PBEsol+SOC predicts that Ti$_{3}$Ru$_{4}$ [I4/mmm] (at the lattice parameters of Ti$_{3}$Cu$_{4}$) has a density of states within about 0.2 eV of the Fermi level of 0.972 states/eV per atom. revTPSS predicts that eta-AuSn$_{4}$ [Ccce] ([100] axis strained uniaxially by +2.4%) has a density of states within about 0.2 eV of the Fermi level of 0.470 states/eV per atom. r2SCAN gives Ir$_{7}$Ag [Fmm2] a density of states within about 0.2 eV of the Fermi level of 1.018 states/eV per atom. r2SCAN gives Hf$_{3}$NbRu$_{3}$Co [Amm2] a density of states within about 0.2 eV of the Fermi level of 0.351 states/eV per atom, a spin polarisation near the Fermi level of 33.96 % and a largest spin moment on one atom of 1.630 μB. r2SCAN predicts that LaCoGe3 [I4mm] has a density of states within about 0.2 eV of the Fermi level of 0.354 states/eV per atom. PBEsol gives ScFeO$_{3}$ [R$\bar{3}$c] a density of states within about 0.2 eV of the Fermi level of 0.533 states/eV per atom, a spin polarisation near the Fermi level of -98.46 % and a largest spin moment on one atom of 0.874 μB. Experiment gives ScFeO3 (R3c) an ordered moment of 3.71 μB (for Fe, roughly, at 5 K). vdW-DF predicts that MoRh3Pt4 [I4/mmm] has a density of states within about 0.2 eV of the Fermi level of 1.291 states/eV per atom. r2SCAN+rVV10 gives SrIr$_{2}$Si$_{2}$ [I4/mmm] ([100] axis strained uniaxially by -3%) a density of states within about 0.2 eV of the Fermi level of 0.257 states/eV per atom. r2SCAN predicts that BaSrNiSbO$_{6}$ [F$\bar{4}$3m] (+2% (001) biaxial strain, out-of-plane dimension fixed) has a density of states within about 0.2 eV of the Fermi level of 0.170 states/eV per atom, an energy relative to the unstrained cell of 10.06 meV/atom and a mean in-plane stress, positive in tension of 6.522 GPa. LDA predicts that NiPd$_{5}$Si$_{3}$ [I$\bar{4}$m2] has a density of states within about 0.2 eV of the Fermi level of 0.475 states/eV per atom. TPSS gives ScCu$_{3}$O$_{6}$ [Cmmm] ([010] axis strained uniaxially by -1.5%) a density of states within about 0.2 eV of the Fermi level of 0.662 states/eV per atom. HSE06 predicts that γ-TiAl ([001] axis strained uniaxially by +1%) has a density of states within about 0.2 eV of the Fermi level of 0.551 states/eV per atom, a mean Fermi velocity of 5.428 10⁵ m/s, an energy relative to the unstrained cell of 0.969 meV/atom and a uniaxial stress, positive in tension of 1.859 GPa. r2SCAN predicts that CuIn$_{2}$Bi [R3m] (P = 1.5 GPa) has a density of states within about 0.2 eV of the Fermi level of 0.411 states/eV per atom and a mean Fermi velocity of 9.504 10⁵ m/s. r2SCAN predicts that MoRu [R$\bar{3}$m] (at the lattice parameters of MoAg) has a density of states within about 0.2 eV of the Fermi level of 1.196 states/eV per atom and a mean Fermi velocity of 4.558 10⁵ m/s. PBEsol predicts that SnGePb4 [Cm] (-1% uniaxial strain along [010]) has a density of states within about 0.2 eV of the Fermi level of 0.223 states/eV per atom, an energy relative to the unstrained cell of 0.358 meV/atom and a uniaxial stress, positive in tension of -0.300 GPa. HSE12s gives RuNi$_{2}$Al$_{3}$ [P4/mmm] a density of states within about 0.2 eV of the Fermi level of 0.221 states/eV per atom. LAK gives ZnSbAs [P3m1] (under biaxial strain of -1.5% in the (0001) plane) a density of states within about 0.2 eV of the Fermi level of 0.343 states/eV per atom and a mean Fermi velocity of 9.854 10⁵ m/s. r2SCAN predicts that Ba$_{4}$RhP [C2/m] (+1.6% (001) biaxial strain, out-of-plane dimension fixed) has a density of states within about 0.2 eV of the Fermi level of 0.605 states/eV per atom, an energy relative to the unstrained cell of 1.423 meV/atom and a mean in-plane stress, positive in tension of 0.401 GPa. r2SCAN gives Hf$_{3}$Zr$_{3}$GeSi$_{2}$ [P$\bar{6}$2m] (under biaxial strain of +1.5% in the (11$\bar{2}$0) plane) a density of states within about 0.2 eV of the Fermi level of 0.525 states/eV per atom, an energy relative to the unstrained cell of 6.740 meV/atom and a mean in-plane stress, positive in tension of 3.469 GPa. r2SCAN predicts that Rh3Zn [Imm2] has a density of states within about 0.2 eV of the Fermi level of 0.654 states/eV per atom and a mean Fermi velocity of 4.437 10⁵ m/s. TM gives Mo4RhPt [F-43m] (on the lattice of Cr4RhPt) a density of states within about 0.2 eV of the Fermi level of 0.642 states/eV per atom. LDA predicts that TaAg$_{8}$ [I4/mmm] (under biaxial strain of +1.6% in the (001) plane) has a density of states within about 0.2 eV of the Fermi level of 0.665 states/eV per atom. PBEsol predicts that Sc$_{3}$TaCo$_{4}$ [P4/mmm] (under biaxial strain of -1% in the (001) plane) has a density of states within about 0.2 eV of the Fermi level of 0.828 states/eV per atom, an energy relative to the unstrained cell of 2.576 meV/atom and a mean in-plane stress, positive in tension of -2.096 GPa. r2SCAN predicts that TaFeRh$_{6}$ [P4/mmm] has a density of states within about 0.2 eV of the Fermi level of 0.641 states/eV per atom, a spin polarisation near the Fermi level of 7.32 % and a largest spin moment on one atom of 3.387 μB. r2SCAN predicts that B2 TiCo [Pm$\bar{3}$m] has a density of states within about 0.2 eV of the Fermi level of 0.605 states/eV per atom, a mean Fermi velocity of 4.168 10⁵ m/s, a spin polarisation near the Fermi level of 64.72 %, a shear modulus (Hill average) of 87.45 GPa, a Young's modulus (Hill average) of 222.0 GPa and an elastic constant C11 of 272.6 GPa. As measured, TiCo (Pm-3m) has a shear modulus of 54 GPa, a Young's modulus of 143 GPa and a C11 of 203 GPa (rectangular parallelepiped resonance). HSE06 predicts that Au$_{2}$In$_{2}$Sb [P3m1] has a density of states within about 0.2 eV of the Fermi level of 0.326 states/eV per atom. optB88-vdW predicts that Zr3MoRu2Si3 [Amm2] (-1.5% uniaxial strain along [001]) (remark: doubtful: the average over energy may be far from the value at the Fermi level itself, and can even change the other way) has a density of states within about 0.2 eV of the Fermi level of 0.371 states/eV per atom. LDA predicts that MoRuCo [Amm2] (-1% biaxial strain in the (001) plane) has a density of states within about 0.2 eV of the Fermi level of 0.959 states/eV per atom. SCAN predicts that AgAl$_{3}$ [Pmmn] has a density of states within about 0.2 eV of the Fermi level of 0.287 states/eV per atom. r2SCAN predicts that UCo4Sn [F-43m] (+1% uniaxial strain along [111]) has a density of states within about 0.2 eV of the Fermi level of 1.089 states/eV per atom, an energy relative to the unstrained cell of 0.846 meV/atom and a uniaxial stress, positive in tension of 1.960 GPa. AM05 gives Sc$_{2}$Ag [I4/mmm] a density of states within about 0.2 eV of the Fermi level of 1.881 states/eV per atom and a mean Fermi velocity of 1.966 10⁵ m/s. PBEsol gives Rb$_{3}$RhO$_{4}$ [I4/mmm] (at the lattice parameters of Cs$_{3}$RhO$_{4}$) a density of states within about 0.2 eV of the Fermi level of 0.615 states/eV per atom, a spin polarisation near the Fermi level of 98.61 % and a largest spin moment on one atom of 0.724 μB.